- C4H12Br6O4Ta2 (P-1, no. 2), under 0.5 GPa: r2SCAN+D3(BJ) lattice constant a 6.363 Å, lattice constant b 7.149 Å, lattice constant c 9.187 Å, density 4.061 g/cm³, mean distance to the nearest neighbour 1.493 Å, shortest distance from O to its first shell of neighbours 1.405 Å [experimental value: C4H12Br6O4Ta2 (P-1): a = 6.51, b = 7.174, c = 9.206 Å (100 K, X-ray diffraction, on the paper's own axes)]
- Sn2MnSe3S3 (Cm), +1.5% biaxial strain in the (001) plane: r2SCAN+rVV10 lattice constant a 13.81 Å, lattice constant b 3.720 Å, lattice constant c 8.692 Å, density 4.842 g/cm³, mean distance to the nearest neighbour 2.523 Å, shortest distance from Se to its first shell of neighbours 2.518 Å
- ScTi5N6 (C2/m), at 2 GPa: r²SCAN lattice constant a 5.229 Å, lattice constant b 9.054 Å, lattice constant c 5.229 Å, density 5.240 g/cm³, mean distance to the nearest neighbour 2.111 Å, shortest distance from N to its first shell of neighbours 2.100 Å
- SnAl5Ag12 (P-62m, no. 189): r²SCAN (remark: doubtful: the k-mesh, or the interpolation on it, may be too coarse) lattice constant a 7.765 Å, lattice constant c 5.883 Å
- kawazulite (Bi2Te2Se): HSE06+D3 lattice constant a 4.290 Å, lattice constant c 30.67 Å, density 7.667 g/cm³, mean distance to the nearest neighbour 3.040 Å, shortest distance from Se to its first shell of neighbours 3.088 Å, longest distance from Se to its first shell of neighbours 3.088 Å [experimental value: a = 4.281, c = 29.922 Å (powder X-ray diffraction), density = 7.5 g/cm³ (kawazulite)]
- SrP3 (C2/m, no. 12), under 2 GPa: r²SCAN lattice constant a 9.127 Å, lattice constant b 7.256 Å, lattice constant c 5.648 Å, density 3.492 g/cm³, mean distance to the nearest neighbour 2.388 Å, shortest distance from Sr to its first shell of neighbours 3.012 Å [experimental value: SrP3 (C2/m): a = 9.199 Å (quoted crystal data, on the paper's own axes)]
- WS2, sheet: r²SCAN lattice constant a 3.183 Å, mean distance to the nearest neighbour 2.410 Å, height between the outermost atoms 3.119 Å, shortest distance from S to its first shell of neighbours 2.410 Å, longest distance from S to its first shell of neighbours 2.410 Å
- Rb2TeAt6 (I4/m, no. 87): HSE06 lattice constant a 8.309 Å, lattice constant c 12.63 Å, density 5.935 g/cm³, mean distance to the nearest neighbour 3.239 Å
- Au2Ag5 (C2/m, no. 12), -2% biaxial strain parallel to (100): r²SCAN lattice constant a 5.178 Å, lattice constant b 2.856 Å, lattice constant c 16.30 Å, density 12.90 g/cm³, mean distance to the nearest neighbour 2.839 Å, shortest distance from Au to its first shell of neighbours 2.849 Å
- In3Ni2 (P-3m1, no. 164): r²SCAN lattice constant a 4.378 Å, lattice constant c 5.316 Å, density 8.692 g/cm³, mean distance to the nearest neighbour 2.632 Å, shortest distance from In to its first shell of neighbours 2.631 Å, longest distance from In to its first shell of neighbours 3.149 Å [experimental value: a = 4.39 Å (experimental value quoted from a crystallographic compilation)]
- perovskite-type Mn4C (Pm-3m): PBEsol (remark: doubtful) lattice constant a 3.721 Å, density 7.472 g/cm³, mean distance to the nearest neighbour 2.014 Å, shortest distance from C to its first shell of neighbours 1.860 Å, longest distance from C to its first shell of neighbours 1.860 Å [experimental value: a = 3.873 Å (X-ray powder diffraction)]
- C6H2Ga2Cl2O4 (P-1, no. 2), +0.8% axial strain in the [100] direction: HSE06+D3 lattice constant a 4.795 Å, lattice constant b 6.122 Å, lattice constant c 7.653 Å, density 2.716 g/cm³, mean distance to the nearest neighbour 1.437 Å, shortest distance from Cl to its first shell of neighbours 2.123 Å